How well do first-principles methods describe NiC2N4H2 (Pnnm)?

Volume: calculated: r²SCAN+rVV10 9.79 Å³/atom; DFT (r2SCAN) 10.07 Å³/atom | experiment: 10.16 Å³/atom (293 K, diffraction)